Na3B3O4(OH)4 (Cc): calculated and measured properties

Volume. Calculations give 9.2 Å³/atom with r²SCAN+rVV10 and 9.38 Å³/atom with DFT-r2SCAN. Experiment gives 9.50 Å³/atom (293 K, diffraction).